C5H9AuBr3N (Pnma): calculated and measured properties

### Volume
| source | value | notes |
|---|---|---|
| r2SCAN+rVV10 | 14 Å³/atom | calculated |
| experiment | 14.95 Å³/atom | 143 K, diffraction |